According to GGA-PBE, SnGe (space group F-43m) (+0.8% biaxial strain in the (001) plane) has a D(E) averaged from about 0.2 eV below to about 0.2 eV above E_F of 0.060 states/eV per atom, a strain energy of 0.882 meV per atom and a mean in-plane stress σ_∥ (positive = tensile) of 0.594 GPa. At the GGA-PBEsol level, bct tin (space group I4/mmm) shows a D(E) averaged from about 0.2 eV below to about 0.2 eV above E_F of 0.531 states/eV per atom, an average band velocity magnitude at E_F of 15.46 10⁵ m/s, a directionally averaged bare plasma frequency of 11.46 eV, an unscreened plasma energy in the basal plane of 11.71 eV, a ħω_p,c of 10.94 eV and a directionally averaged resistivity–mean free path product of 5.954 10⁻¹⁶ Ω m². According to GGA-PBEsol, antifluorite lithium selenide (+1% (111) biaxial strain) has a theoretical band gap E_g of 2.8 eV. According to PET-OMAD-S (machine-learned potential), RuAl (space group P63/mmc) has a Hill shear modulus of 54.68 GPa, a polycrystalline Young's modulus (Hill) of 148.8 GPa, an elastic tensor component C11 of 232.3 GPa, an elastic tensor component C12 of 139.1 GPa, an elastic tensor component C13 of 139.8 GPa and an elastic tensor component C33 of 308.9 GPa. Experimentally, RuAl (Pm-3m) has a shear modulus of 106 GPa (polycrystal, experimental column of Table 8) and a Young's modulus of 267 GPa. According to PBE0, AlGa₂As₃ (space group I4̄m2) has a theoretical band gap E_g of 2.3 eV. According to GW (G0W0 from PBE), 2H-tin disulfide (space group P3̄m1) has a theoretical band gap E_g of 2.0 eV. In experiments on it, the band gap is 2.2 eV (n-type). At the GGA-PBE level, B2 ScCu (space group Pm3̄m) shows a D(E) averaged from about 0.2 eV below to about 0.2 eV above E_F of 0.692 states/eV per atom and an average band velocity magnitude at E_F of 4.810 10⁵ m/s. At the GGA-PBEsol level, ordered Sn₀.₇₅Si₀.₂₅C (space group P4̄3m) shows a volume per atom of 14 Å³ per atom.